compound & symmetry & system & functional & result & expt. \\
\hline
monoclinic lutetium iridium oxide LuIrO$_{4}$ & C2/m & - & r2SCAN & volume per atom 13 A^3/atom & - \\
trigonal calcium beryllium arsenide CaBe$_{2}$As$_{2}$ & P$\bar{3}$m1 & - & diffusion Monte Carlo on cohesion (with LDA's fixed nodes, against r2SCAN) & ΔE$_{coh}$ (DMC − DFT) -0.25 eV per atom & - \\
monoclinic copper iridium oxide CuIrO$_{2}$ & P2/m & - & r2SCAN & mass per unit volume 10.50 g cm⁻³; decomposition energy (negative if stable) 203 meV per atom; crystal binding energy relative to isolated atoms 4.71 eV per atom; Fermi-level density of states 0.38 per eV per atom & - \\
Ni3In2O6 & C2/m & - & r2SCAN+U & maximum local moment m$_{max}$ 1.69 μ_B; volume magnetization μ$_{0M}$ 0.00 T; min(E$_{non}$-FM) − E$_{FM}$ -3.7 meV per magnetic atom & - \\
tetragonal intermetallic Fe$_{3}$PdAl$_{4}$ & I4/mmm & - & r2SCAN & E$_{f}$ -0.4 eV per atom & - \\
tetragonal K$_{4}$Mg$_{2}$TiIrO$_{6}$F$_{6}$ & I4/mmm & - & r2SCAN+rVV10 & B$_{0}$ 120 GPa & - \\
delafossite CuAlO2 & R-3m & no spin & HSE06 & E$_{f}$ -2.2 eV per atom & - \\
tetragonal strontium nickel carbide SrNiC & I4/mmm & - & r2SCAN & volume per atom 19 A^3/atom & - \\
tetragonal iron silicide Fe$_{5}$Si$_{3}$ & I4/mcm & - & PBEsol & E$_{f}$ -0.4 eV per atom & Fe5Si3 (P63/mcm): formation enthalpy -245 kJ/mol (298 K) \\
trigonal cobalt gallium sulfide CoGa$_{2}$S$_{4}$ & P$\bar{3}$m1 & - & r2SCAN+rVV10 & mass per unit volume 3.93 g cm⁻³; crystal binding energy relative to isolated atoms 4.04 eV per atom & - \\
orthorhombic hafnium tantalum nitride HfTaN$_{3}$ & Pnma & (001) face & r2SCAN & surface energy per unit area 1.8 J m-2 & - \\
orthorhombic AlPO$_{4}$ & F222 & - & r2SCAN & volume per atom 15 A^3/atom & AlPO4 (P3121): volume 12.89 Å³/atom (diffraction) \\
LiGa2AsS2 & I-4m2 & - & r2SCAN & B$_{0}$ 54 GPa & - \\
orthorhombic AgGeF$_{3}$ & Pnma & - & r2SCAN & mass per unit volume 4.78 g cm⁻³; decomposition energy (negative if stable) 27 meV per atom; crystal binding energy relative to isolated atoms 3.80 eV per atom & - \\
monoclinic Lu$_{4}$FeSbO$_{10}$ & Pm & - & r2SCAN+U & maximum local moment m$_{max}$ 3.87 μ_B; volume magnetization μ$_{0M}$ 0.00 T; min(E$_{non}$-FM) − E$_{FM}$ -129 meV per magnetic atom & - \\
tetragonal B$_{2}$AsP & I$\bar{4}$2d & - & diffusion Monte Carlo on cohesion (with LDA's fixed nodes) & diffusion Monte Carlo cohesive energy 4.93 eV per atom & - \\